Crystal  Space group  Case  Functional  Volume [Å³ per atom]  experiment
NaCl-type BaSe  -  under 1 GPa  PET-MAD-S 1.6+D3(BJ) (machine-learned potential)  35.1  BaSe (Fm-3m) at ambient pressure: volume 35.94 Å³/atom (diffraction)
Mo2 W5  No. 69  biaxial ε∥ = +1.5%, (001) plane  PBE  16.3  -
LiOH  P4/nmm  +1% biaxial strain in the (001) plane  rev-vdW-DF2  9.0  unstrained LiOH (P4/nmm): volume 9.08 Å³/atom (diffraction)
B2 TmMg  Pm-3m  -  r2SCAN  28.0  volume 26.24 Å³/atom (diffraction)
F6 Mn1 Rb2  No. 225  -  PET-OMat-S+D3(BJ) (machine-learned potential)  17.5  volume 16.64 Å³/atom (diffraction)
Ba3WO6  R-3  -  PET-MAD-S 1.6+D3(BJ) (machine-learned potential)  18.2  -
Pb3 S3 Se2 Zn2  No. 8  -  PET-OMat-S (machine-learned potential)  28.1  -
Co4 Nb1 Ti1  No. 216  biaxial ε∥ = +2.4%, (111) plane  PBEsol  12.4  -
Ge2 S1 Te1  No. 8  under 8 GPa  PBEsol  20.1  -
Cr1 Cu1 S4 Sn1  No. 74  -  PET-OMat-S (machine-learned potential)  19.2  -
rock salt InN  No. 225  -  PBE  13.0  InN (P63mc): volume 15.39 Å³/atom (diffraction)
Nb1 P2 Ta1  No. 187  under 4 GPa  r²SCAN+rVV10  15.5  -
InAl2PAs2  Imm2  -  PBE+D3(BJ)  23.6  -
Fe2 Mn1 Ni5 Pt4  No. 99  uniaxial [001] strain of +1.5%  PBEsol  12.5  -
Bi1 Cu2 Sb1  No. 187  biaxial ε∥ = -1%, (0001) plane  BLYP  22.5  -
K2TaNbO6  P4/mmm  -  r2SCAN  12.7  -
calcite-type InBO3  R-3c  -3% biaxial strain in the (10-10) plane  r2SCAN  10.2  unstrained InBO3 (R-3c): volume 10.36 Å³/atom (296 K, diffraction)
Ag2 Ge1 Ni1 O4  No. 25  biaxial ε∥ = -1%, (001) plane  PBEsol  11.6  -
P1 Sb1 Zn3  No. 25  biaxial ε∥ = +2.4%, (001) plane  LDA  20.5  -
Ga1 In1 Sb2  No. 156  biaxial ε∥ = -3%, (0001) plane  PET-OMat-S (machine-learned potential)  31.9  -
Al1 Ga1 In1 P3  No. 156  -  LDA  21.5  -
Al1 Cd1 S7 Y3  No. 173  biaxial ε∥ = -0.75%, (0001) plane  PET-MAD-S 1.6 (machine-learned potential)  21.1  -
half-Heusler IrMnSb  -  uniaxial [001] strain of +1.2%  PBEsol  18.3  -
Mg3 S1 Se2  No. 119  -  PET-OMat-S (machine-learned potential)  25.6  -
Ni1 Si3 Ti2  No. 21  -  PBE  13.9  -
Pb1 Sn3 Te4  No. 221  -  rev-vdW-DF2  34.3  -
B1 C3 Fe1 Sc3  No. 8  -  SevenNet-0 (machine-learned potential)  11.6  -
Ba2 Ni1 P3 Sr1  No. 64  -  PBE  28.1  -
Br3 Li6 N1  No. 225  under 12 GPa  PBEsol  13.6  Br3 Li6 N1 (Fm-3m) at ambient pressure: volume 17.59 Å³/atom (diffraction)
Ga2 In1 P3  No. 20  -  GFN1-xTB (tight binding)  23.4  -
PbSnSeTe  P4/mmm  +1.5% uniaxial strain along [100]  AM05  30.4  -
cubic ScB12  -  biaxial ε∥ = -1.5%, (110) plane  PBEsol  7.5  unstrained ScB12 (Fm-3m): volume 7.80 Å³/atom (diffraction)